{"compound": "Mo2Fe", "system": "(001) film, about 13 Å thick ({110} on the underlying cubic axes), with W for the outermost Mo", "method": "optB86b-vdW", "DOS within ~0.2 eV of E_F [states/eV per atom]": 0.902, "degree of spin polarisation around E_F [%]": 3.36, "largest single-site spin moment (m_max) [μB]": 2.071}
{"compound": "RuCo4Si10", "space_group": "#12", "system": "iron substitutional on cobalt (site 1 of 2), sublattice concentration 1/8", "method": "DFT (PBE)", "DOS within ~0.4 eV of E_F [states/eV per atom]": 0.426}
{"compound": "SnGe2Si3N8", "space_group": "#6", "method": "PET-OMAD-S (machine-learned potential)", "modulus of rigidity (Hill average) [GPa]": 75.20, "VRH Young's modulus [GPa]": 193.4, "maximum zone-centre phonon frequency ω_max of the modelled cell [cm-1]": 977.6, "mixing energy relative to Sn3Si3N8 and Ge3Si3N8 in the Pm structure [meV/atom]": 35.14, "polycrystalline Poisson's ratio ν (Hill average)": 0.286, "estimated Vickers hardness (empirical correlation) [GPa]": 11.36}
{"compound": "Mo4S3Se3Te2", "space_group": "#156", "method": "HSE06@PBE", "calculated maximum gap around the Fermi energy [eV]": 0.727, "calculated occupied-unoccupied gap [eV]": 0.727}
{"compound": "LaSc3Ge4Si4", "space_group": "#21", "method": "DFT (PBE)", "DOS within ~0.4 eV of E_F [states/eV per atom]": 0.429}
{"compound": "Sc3Al2InN6", "space_group": "#12", "method": "DFT (LDA)", "formation energy from the elements [eV per atom]": -1.60}
{"compound": "monoclinic Li2MnO3", "system": "neutral lithium vacancy (site 2 of 3), periodic cell with 36 atoms", "observed": "undoped Li2MnO3 (C2/m): optical gap 2.03 eV (roughly, at an unstated temperature, from the optical absorption edge)", "method": "DFT (r2SCAN)", "calculated maximum gap around the Fermi energy [eV]": 2.654, "calculated occupied-unoccupied gap [eV]": 0.000}
{"compound": "Al5P3Sb2", "space_group": "#5", "method": "WC", "remark": "doubtful", "conduction-band effective mass [m_e]": 0.32}
{"compound": "In2GaSb3", "space_group": "#156", "system": "neutral indium vacancy (site 1 of 2), periodic cell with 24 atoms", "method": "DFT (PBEsol)", "DOS within ~0.4 eV of E_F [states/eV per atom]": 0.350}
{"compound": "magnesium tantalate (MgTa2O6)", "space_group": "#136", "system": "(0 0 1) surface, 13.9 Å thick", "method": "DFT (PBE)", "electron affinity χ [eV]": 4.72}
{"compound": "Nb3W (1 1 0)", "space_group": "#225", "system": "6.9 Å thick", "method": "PW91", "workfunction [eV]": 4.63}
{"compound": "NbMoSSe3", "space_group": "#156", "system": "phosphorus substitutional on sulfur, sublattice concentration 1/4", "method": "DFT (PBE)", "DOS within ~0.4 eV of E_F [states/eV per atom]": 0.355}
{"compound": "CuFeTi2O6", "space_group": "#146", "system": "neutral copper vacancy, periodic cell with 40 atoms", "method": "DFT (r2SCAN)", "total spin moment m_s of the cell [μB]": 21, "largest single-site spin moment (m_max) [μB]": 3.847}
{"compound": "Al2AsP", "space_group": "P-4m2", "system": "Cd substituting for Al, 1 in 16", "method": "mBJ", "calculated maximum gap around the Fermi energy [eV]": 1.802, "calculated occupied-unoccupied gap [eV]": 0.000}
{"compound": "AuGaTe2", "space_group": "#160", "method": "DFT (PBEsol)", "DOS within ~0.2 eV of E_F [states/eV per atom]": 0.269}
{"compound": "TaNiAl2 (1 0 0)", "space_group": "#119", "system": "3.8 Å thick", "method": "PET-OMat-S (machine-learned potential)", "surface energy γ [J m⁻²]": 1.66}